We ran rev-vdW-DF2 on Hf3PbO8 (space group No. 71) and found that its volume is 12.9 Å³/atom.
We ran DFT (r2SCAN) on TiTa2B4 (space group No. 71) and found that its volume is 10.1 Å³/atom.
When Ta2Se5 (space group No. 15) is calculated with hybrid DFT (HSE06), the volume is 24.8 Å³/atom.
When Mg2B (space group No. 164) is calculated with PET-OMat-S (machine-learned potential), the volume is 15.9 Å³/atom.
We ran DFT (r2SCAN) on VFeSb (space group P63/mmc) (remark: doubtful) and found that its volume is 15.0 Å³/atom.
We ran DFT (r2SCAN) on CsZnTlF4 (space group I4mm) and found that its volume is 18.2 Å³/atom.
We ran SevenNet-0 (machine-learned potential) on CsBaCO3F (space group No. 187) and found that its volume is 20.6 Å³/atom.
When SrAlGa4 (space group No. 191) is calculated with AM05, the volume is 19.9 Å³/atom.
When ZrSnSSe3 (space group No. 156) (under an applied pressure of 0.5 GPa) is calculated with r2SCAN+D3(BJ)-ATM, the volume is 25.0 Å³/atom.
When RhAgCu4 (space group F-43m) is calculated with LAK, the volume is 13.8 Å³/atom.
When ordered Pt3Si0.5Ge1.5 (space group No. 12) (+1.6% [100] uniaxial strain) is calculated with DFT-PBEsol, the volume is 15.7 Å³/atom.
We ran hybrid DFT (HSE06) on Ba2ZrMnO6 (space group No. 225) (remark: not the ground state) and found that its volume is 13.0 Å³/atom.
Measurements on unstrained SiC (F-43m) find a volume of 10.35 Å³/atom (diffraction). When 3C-SiC (space group F-43m) (+1.5% biaxial strain in the (111) plane) is calculated with DFT-PBEsol, the volume is 10.6 Å³/atom.
As measured, unstrained ScS (Fm-3m) has a volume of 17.23 Å³/atom (diffraction). When rock salt scandium monosulphide (-0.75% [001] uniaxial strain) is calculated with DFT-PBEsol, the volume is 16.9 Å³/atom.
When SrAl2S4 (space group I422) is calculated with hybrid DFT (HSE06), the volume is 23.7 Å³/atom.
When ZrSSe (space group No. 62) is calculated with DFT (r2SCAN), the volume is 21.9 Å³/atom.
When Au3AsTe4 (space group I-42m) is calculated with PET-OMat-S (machine-learned potential), the volume is 31.6 Å³/atom.
When Pt8NiPd (space group No. 83) (-1.6% biaxial strain parallel to (001)) is calculated with hybrid DFT (HSE06) (remark: doubtful), the volume is 14.8 Å³/atom.
We ran TM on CdAt3 (space group No. 5) and found that its volume is 42.8 Å³/atom.
When ordered MgBr0.5I1.5 (space group No. 6) is calculated with r2SCAN+D3(BJ), the volume is 32.7 Å³/atom.
We ran PET-MAD-S 1.6 (machine-learned potential) on WRuAl2 (space group No. 63) and found that its volume is 14.5 Å³/atom.
When ScTi2InC (space group No. 123) is calculated with WC, the volume is 16.0 Å³/atom.
When unstrained CdGeP2 (I-42d) is measured, the volume is 22.15 Å³/atom (diffraction). When chalcopyrite cadmium germanium diphosphide (+1% biaxial strain parallel to (001)) is calculated with DFT-PBEsol, the volume is 22.3 Å³/atom.
When Pd2CuIn (space group No. 123) is calculated with BLYP, the volume is 16.9 Å³/atom.
We ran DFT (r2SCAN) on Zr2GaS4 (space group No. 10) and found that its volume is 24.1 Å³/atom.
We ran DFT (r2SCAN) on VWAuPt (space group No. 47) and found that its volume is 15.1 Å³/atom.
We ran DFT (r2SCAN) on CsTiO6I (space group No. 149) (-3% biaxial strain parallel to (0001)) and found that its volume is 16.8 Å³/atom.
We ran DFT (r2SCAN) on Au2HgSiS3Te (space group No. 8) and found that its volume is 25.4 Å³/atom.
When unstrained Al4C3 (R-3m) is measured, the volume is 11.42 Å³/atom (diffraction). We ran DFT (r2SCAN) on rhombohedral tetraaluminium tricarbide (+2.4% [11-20] uniaxial strain) and found that its volume is 11.6 Å³/atom.
We ran DFT-PBEsol on Cu2CdSiSTe2Se (space group No. 8) and found that its volume is 23.6 Å³/atom.
We ran PET-OMAD-S (machine-learned potential) on InGa6N7 (space group No. 160) and found that its volume is 11.9 Å³/atom.
In the lab, InNbO4 (P2/c) shows a volume of 11.96 Å³/atom (diffraction). When monoclinic indium orthoniobate is calculated with WC, the volume is 12.2 Å³/atom.